gamma-CuTi-type TiAg, uniaxial strain ε = +1.5% along [100] by PET-MAD-S 1.6 (machine-learned potential) → volume 17.3 Å³/atom; vs measured: unstrained TiAg (P4/mmm): volume = 17.17 Å³/atom (diffraction)